First-principles data

We ran optB86b-vdW on Sr2AlGeAs (space group P21/m) (remark: doubtful: it includes the strain energy of another functional's geometry) and found that its formation enthalpy is -0.7 eV/atom.
We ran MACE-MPA-0 (machine-learned potential) on La6AlCrO2 (space group #225) and found that its bulk modulus is 60 GPa.
When a Pb_V center in V2AlC MAX phase (x_Pb = 25%) is calculated with DFT-PBEsol (remark: doubtful: the cells may differ in a second way, such as a distortion that only some of them made, so their differences needn't come from the stated change), the N(E) within ~0.4 eV of EF is 0.570 states/eV per atom.
When a neutral Vac_B center in VB2F8 (space group #12) (periodic cell with 33 atoms) is calculated with HSE06+D3(BJ), the calculated occupied-unoccupied gap is 0.060 eV, the total spin moment ms of the cell is 6 μB and the largest local magnetic moment (spin contribution) is 2.281 μB.
We ran DFT-r2SCAN on Ru4NiAl3Ge2 (space group #12) and found that its mass per unit volume is 8.780 g/cm³, its nearest-neighbor distance averaged over all atoms is 2.517 Å, its cell length a is 12.60 Å, its unit cell dimension b is 4.211 Å, its unit-cell parameter c is 5.113 Å and its conventional unit-cell parameter β is 106.1 deg.
When a (111)-oriented RhPt3 surface (space group #221) (4.5 Å thick film) is calculated with DFT-HSE06 (remark: doubtful: it includes the strain energy of another functional's geometry), the surface energy γ is 1.8 J m⁻².
When Sr3ZnIn (space group Cmcm) is calculated with DFT-r2SCAN, the formation enthalpy is -0.3 eV/atom.
When a K_Ba center in Ba2SrGa (space group #123) (1/16 substitution) is calculated with DFT-r2SCAN, the energy of substitution is 0.8 eV.
When a Co_Fe center (site 4 of 4) in Fe4PtPd2Ni3 (space group #99) (x_Co = 25%) is calculated with BEEF-vdW, the N(E) within ~0.4 eV of EF is 0.951 states/eV per atom, the spin polarization near the Fermi level is -55.14 %, the total spin moment ms of the cell is 12.77 μB and the largest local magnetic moment (spin contribution) is 2.799 μB.
We ran PET-MAD-S 1.6 (machine-learned potential) on AgBiSF2 (space group #63) (remark: without LO-TO splitting) and found that its top zone-centre optical mode is 384 cm⁻¹.
When an Er_Ti center in B2 TiRu (1/16 substitution) is calculated with PBEsol+DMFT, the largest local d moment surviving at long times in the paramagnet is 0.054 μB and the highest instantaneous on-site magnetic moment of the d electrons is 1.557 μB.
We ran DFT-PBEsol on Rb2ZrBr6 (space group Fm-3m) and found that its volume is 33 Å³/atom.
When a (010)-oriented ZrPd2Si2 surface (space group #36) (11.2 Å thick film) is calculated with DFT-PBEsol, the calculated VBM–CBM gap is 0.0 eV.
When a neutral V_Zr center in HfZr2 (space group #191) (periodic cell with 36 atoms) is calculated with DFT-PBEsol, the N(E) within ~0.4 eV of EF is 1.061 states/eV per atom.
We ran HSEsol on a neutral V_Zr center in Hf2Zr2TaS10 (space group #164) (periodic cell with 45 atoms) and found that its N(E) within ~0.4 eV of EF is 0.297 states/eV per atom.
When a neutral S_i center in CdSb6S8I4 (space group #2) (periodic cell with 38 atoms) is calculated with DFT-r2SCAN (remark: doubtful: this method may have relaxed the cell to another structure than the given one), the calculated widest DOS gap near the Fermi level EF is 1.405 eV and the calculated occupied-unoccupied gap is 1.405 eV.
We ran DFT-PBEsol on a (001)-oriented TaRh2 surface (space group #63) (7.8 Å thick film) and found that its WF is 4.7 eV.
We ran DFT-PBEsol on a (100)-oriented CsCNSe surface (space group #62) (8.1 Å thick film) and found that its electron affinity (EA) is 1.5 eV.
When a Ti_Pt center (next to 6 Te) in mitrofanovite Pt3Te4 (1/12 substitution) is calculated with DFT-r2SCAN, the N(E) within ~0.4 eV of EF is 0.412 states/eV per atom, the spin polarization near the Fermi level is 7.03 %, the total spin moment ms of the cell is 0.247 μB and the largest local magnetic moment (spin contribution) is 0.256 μB.
We ran DFT-HSE06 on a (11-20)-oriented InGa4AsSb4 surface (space group #160) (6.5 Å thick film) and found that its calculated VBM–CBM gap is 0.6 eV.
We ran DFT-HSE06 on a (001)-oriented rock-salt SrPo surface (10.1 Å thick film) and found that its calculated Eg^dir is 2.480 eV.
We ran SevenNet-0 (machine-learned potential) on Li3Hg2In3Se6S2 (space group #1) and found that its GH is 12.50 GPa, its VRH Young's modulus is 33.13 GPa, its maximum zone-centre vibrational frequency of the computational cell is 313.4 cm⁻¹, its E_mix (ref. Li3Hg2In3Se8 and Li3Hg2In3S8, both P-4) is 1.151 meV per atom, its polycrystalline Poisson's ratio ν (Hill average) is 0.325 and its polycrystalline longitudinal sound velocity is 3.104 km s⁻¹.
We ran PBEsol+D3(BJ) on a (010)-oriented MgBi2O4 surface (space group #12) (5.0 Å thick film) and found that its ionization potential (IP) is 5.1 eV.
We ran DFT-PBEsol on a (100)-oriented CuSn4 surface (space group #125) (9.4 Å thick film) and found that its surface energy γ is 0.7 J m⁻².
We ran vdW-DF2 on Gd2Si2O7 (space group #14) and found that its net spin moment is 1.3 μB per atom.
We ran DFT-PBEsol on ScHfN2 (space group #166) and found that its N(E) within ~0.2 eV of EF is 0.224 states/eV per atom, its average electron speed at the Fermi level is 8.737 10⁵ m/s, its GH is 184.8 GPa, its VRH Young's modulus is 443.0 GPa, its c11 is 490.8 GPa and its c12 is 116.9 GPa.
When CaPd6Bi (space group #123) is calculated with vdW-DF, the N(E) within ~0.4 eV of EF is 0.467 states/eV per atom.
When NiRhF6 (space group #149) is calculated with r²SCAN+rVV10, the largest local magnetic moment (spin contribution) is 1.808 μB.
We ran OFR2 on a Ta_Ti center (next to 12 Ti) in Ti4Zn (space group #139) (1/20 substitution) (remark: doubtful: it includes the strain energy of another functional's geometry) and found that its energy of substitution is 0.1 eV.
We ran r²SCAN+SOC on a Sb_Ta center in TaV2 Laves phase (space group #227) (1/8 substitution) and found that its N(E) within ~0.4 eV of EF is 1.116 states/eV per atom.
We ran vdW-DF2 on the (010) surface of Ag5Sn (space group Cmmm) (12.1 Å film) and found that its N(E) within ~0.2 eV of EF is 0.392 states/eV per atom.
When HfN (space group #194) is calculated with r²SCAN+D3(BJ), the calculated VBM–CBM gap is 0.0 eV. In experiments on HfN (Fm-3m), the band gap is 0 eV (a metal, no gap).